Computed values

Ti2NbV2Fe [C2/m], (100) in-plane biaxial strain of -4.5%; PBEsol; density of electronic states g(E) within roughly 0.2 eV on either side of the Fermi level 0.870 states/eV per atom; strain energy E_s 53.02 meV atom⁻¹; average in-plane stress (σ_xx + σ_yy)/2 (tensile > 0) -13.19 GPa
MgScCu3Ag [R3m]; HSE12s; density of electronic states g(E) within roughly 0.2 eV on either side of the Fermi level 0.419 states/eV per atom
CaNiS2 [Cmcm]; LDA; density of electronic states g(E) within roughly 0.2 eV on either side of the Fermi level 0.472 states/eV per atom
ScZr2 [I4/mmm]; r2SCAN+SOC; density of electronic states g(E) within roughly 0.2 eV on either side of the Fermi level 1.565 states/eV per atom
Nb4InSiC2 [P-6m2], in the Nb4InGaC2 lattice; r2SCAN; density of electronic states g(E) within roughly 0.2 eV on either side of the Fermi level 0.447 states/eV per atom
YGe3 [Cmcm], uniaxially strained by -1% along [010]; WC; density of electronic states g(E) within roughly 0.2 eV on either side of the Fermi level 0.317 states/eV per atom
InGaNSb [Pmn21]; PBEsol+D3(BJ); density of electronic states g(E) within roughly 0.2 eV on either side of the Fermi level 0.169 states/eV per atom
Hf5Ga2C3 [R-3m], external pressure of 4 GPa; r2SCAN+SOC; density of electronic states g(E) within roughly 0.2 eV on either side of the Fermi level 0.218 states/eV per atom
WTaS3Se [P3m1]; r2SCAN; density of electronic states g(E) within roughly 0.2 eV on either side of the Fermi level 0.405 states/eV per atom
dhcp Pd [P63/mmc]; r2SCAN (remark: doubtful); density of electronic states g(E) within roughly 0.2 eV on either side of the Fermi level 2.093 states/eV per atom; intraband plasma frequency ω_p (E ∥ c) 4.625 eV; vs expt.: Pd (Fm-3m): plasma energy 5.67 eV (from infrared Drude fit, optical)
Hg3SbS4 [P-43m]; HSE06; density of electronic states g(E) within roughly 0.2 eV on either side of the Fermi level 0.615 states/eV per atom
Co3Al2B2 [Cmmm]; r2SCAN; density of electronic states g(E) within roughly 0.2 eV on either side of the Fermi level 0.615 states/eV per atom
TaNbMo2 [F-43m]; rSCAN; density of electronic states g(E) within roughly 0.2 eV on either side of the Fermi level 0.699 states/eV per atom; Fermi velocity averaged over the Fermi surface 6.774 10⁵ m/s; relative energy vs. the P4/mmm polymorph 80.16 meV atom⁻¹
AgGaTe2 [R-3m]; LDA; density of electronic states g(E) within roughly 0.2 eV on either side of the Fermi level 0.517 states/eV per atom; Fermi velocity averaged over the Fermi surface 7.500 10⁵ m/s
Nb5Hf [C2/m], uniaxially strained by -1% along [100]; HSE12s+SOC; density of electronic states g(E) within roughly 0.2 eV on either side of the Fermi level 1.153 states/eV per atom; strain energy E_s 0.544 meV atom⁻¹; tension-positive uniaxial stress -1.280 GPa
Ti2RuCu [Fm-3m]; HSE06; density of electronic states g(E) within roughly 0.2 eV on either side of the Fermi level 0.534 states/eV per atom; Fermi velocity averaged over the Fermi surface 3.815 10⁵ m/s; isotropic shear modulus μ (Hill approximation) 56.22 GPa; Hill-averaged Young's modulus 153.2 GPa; second-order elastic constant C11 230.5 GPa; second-order elastic constant C12 164.0 GPa
ZrVAl2 [I4/mmm], in the TiVAl2 lattice; MS2; density of electronic states g(E) within roughly 0.2 eV on either side of the Fermi level 0.526 states/eV per atom; Fermi velocity averaged over the Fermi surface 4.454 10⁵ m/s
Ba3SnO [Pm-3m], on the lattice of Sr3SnO; EV93; density of electronic states g(E) within roughly 0.2 eV on either side of the Fermi level 0.117 states/eV per atom
NbRu3 [P63/mmc]; r2SCAN+SOC; density of electronic states g(E) within roughly 0.2 eV on either side of the Fermi level 1.290 states/eV per atom
Mn6N [P-31m]; HSE06; density of electronic states g(E) within roughly 0.2 eV on either side of the Fermi level 0.623 states/eV per atom
Fe3Ge [Pm-3n]; PBEsol+SOC; density of electronic states g(E) within roughly 0.2 eV on either side of the Fermi level 0.640 states/eV per atom; maximum atom-resolved spin moment 2.402 μB; magnitude of the largest atomic orbital magnetic moment 0.061 μB; vs expt.: Fe3Ge (Pm-3m): ordered moment 2.2 μB (for Fe, magnetization and Mossbauer spectroscopy)
RuCu3 [Pmmm]; rSCAN; density of electronic states g(E) within roughly 0.2 eV on either side of the Fermi level 0.672 states/eV per atom; Fermi velocity averaged over the Fermi surface 4.260 10⁵ m/s
Zr2TaIr [P42/mmc]; LDA; density of electronic states g(E) within roughly 0.2 eV on either side of the Fermi level 0.878 states/eV per atom
ZrMoC [P31m]; HSE06; density of electronic states g(E) within roughly 0.2 eV on either side of the Fermi level 0.413 states/eV per atom